Na3LuV2O8 in P2_1/c was studied in PBE+U, where its highest spin moment of any atom equals 0.000 μB.
tantala (Ta2O5) in Pmmn was studied in PBE0@PBE, where its theoretical band-gap energy equals 4.75 eV. Experiment gives Ta2O5 (Amm2) a band gap of 4.0 eV (powder, diffuse reflectance).
Within PBE, Nb3Ru6Co2Ni in Pmm2 (at 12 gigapascals) is found to have a maximum first-shell Ru–neighbour separation r_max of 2.729 Å and a ΔV/V_0 of -4.200 %.
Al2Ga3P5 in R3m was studied in PBE, where its hole effective mass m_h* harmonically averaged over directions equals 0.264 m_e.